First-principles data

Calculations on CuNiZn2Ge (P2/m) with r2SCAN-L (remark: doubtful: it includes the strain energy of another functional's geometry) yield a heat of formation of -0.10 eV/atom. Calculations on Sc3Pt3CuGe2 (P-62m) with PET-MAD-S 1.6 (machine-learned potential) yield a heat of formation of -1.07 eV/atom. With DFT (PBEsol), we obtain for NiAgIn2 (Imm2) a heat of formation of -0.06 eV/atom. Calculations on SrTeO4 (Pbcn) with MACE-MPA-0 (machine-learned potential) yield a heat of formation of -2.00 eV/atom. With mBEEF, we obtain for Ca2Mg3Ir (P6_3/mmc) (remark: doubtful: it includes the strain energy of another functional's geometry) a heat of formation of -0.19 eV/atom. With r2SCAN meta-GGA, we obtain for Ti2CrIr (P4/mmm) (remark: doubtful: it includes the strain energy of another functional's geometry) a heat of formation of -0.51 eV/atom. With r2SCAN meta-GGA, we obtain for K2CoF2Br2 (C2/m) a heat of formation of -2.14 eV/atom. With SCAN+rVV10, we obtain for In2Ga2AsSb3 (P3m1) (remark: doubtful: it includes the strain energy of another functional's geometry) a heat of formation of -0.10 eV/atom. Calculations on SrZnBiH (P3m1) with BEEF-vdW (remark: doubtful: it includes the strain energy of another functional's geometry) yield a heat of formation of -0.47 eV/atom. Calculations on Hf3MoS4Te2Se2 (Cm) with r2SCAN meta-GGA yield a heat of formation of -1.20 eV/atom. With DFT-LDA, we obtain for Mn2Pt3Ni5 (P4/mmm) (remark: doubtful: it includes the strain energy of another functional's geometry) a heat of formation of 0.05 eV/atom. Calculations on a nanosheet of Mo2STe3 (Pmn2_1) (1 layer) with rev-vdW-DF2 yield a heat of formation of -0.35 eV/atom. With BEEF-vdW, we obtain for Sc2Al3InTe8 (C2/m) (remark: doubtful: it includes the strain energy of another functional's geometry) a heat of formation of -0.57 eV/atom. Calculations on SrRhCoAs2 (I-4m2) with r2SCAN meta-GGA (remark: doubtful: it includes the strain energy of another functional's geometry) yield a heat of formation of -0.72 eV/atom. Calculations on Ti4SnPN2 (P-6m2) with r2SCAN meta-GGA yield a heat of formation of -1.38 eV/atom. With r2SCAN meta-GGA, we obtain for Ca3Ag3AsSb2 (P-62m) a heat of formation of -0.82 eV/atom. With TPSS, we obtain for Nb5Ru3 (Cmmm) (remark: doubtful: it includes the strain energy of another functional's geometry) a heat of formation of -0.21 eV/atom. With optB86b-vdW, we obtain for Mg2Ga (P6_3/mmc) a heat of formation of -0.07 eV/atom. In the lab, Mg2Ga (P-62c) shows a formation enthalpy of -35.1 kJ/mol (referred to solid Mg and solid Ga). Calculations on Pd8Ga2Ge (Immm) with DFT (PBEsol) yield a heat of formation of -0.48 eV/atom. Calculations on Fe4CoNi3B4 (Amm2) with DFT (PBEsol) yield a heat of formation of -0.33 eV/atom. With MS2, we obtain for post-perovskite CaRuO3 (remark: doubtful: it includes the strain energy of another functional's geometry) a heat of formation of -1.97 eV/atom. With SevenNet-l3i5 (machine-learned potential), we obtain for CdSnGe2O6 (C2/c) a heat of formation of -1.42 eV/atom. Calculations on Zr2TiRuN4 (P21/m) with PET-OMAD-S (machine-learned potential) yield a heat of formation of -1.36 eV/atom. With HSE06 hybrid DFT, we obtain for Ca2Pb4Te3Se3 (Pmmm) a heat of formation of -0.98 eV/atom. With r2SCAN+D3(BJ), we obtain for Ta2Cr2O11 (R-3m) a heat of formation of -2.36 eV/atom. With r2SCAN meta-GGA, we obtain for Sc2Au3Ag (P4mm) a heat of formation of -0.76 eV/atom. With DFT-LDA, we obtain for Zr3Ir2RhIn3 (P-62m) (remark: doubtful: it includes the strain energy of another functional's geometry) a heat of formation of -0.69 eV/atom. With AM05, we obtain for Sn3Si2 (Imm2) (remark: doubtful: it includes the strain energy of another functional's geometry) a heat of formation of 0.12 eV/atom. Calculations on K3BP2 (C2/c) with r2SCAN+D3(BJ) (remark: doubtful: it includes the strain energy of another functional's geometry) yield a heat of formation of -0.55 eV/atom. Calculations on alpha-MnMoO4 (C2/m) with HSE06 hybrid DFT (remark: not the ground state; doubtful: it includes the strain energy of another functional's geometry) yield a heat of formation of -2.07 eV/atom. In the lab, it shows a formation enthalpy of -1190 kJ/mol (298 K, thermochemical tables). Calculations on ZrTi2Ru3 (P4/mmm) with r2SCAN meta-GGA yield a heat of formation of -0.78 eV/atom. Calculations on a sheet of CdHgAsBr (Pmma) (1 layer) with rVV10 yield a heat of formation of -0.31 eV/atom.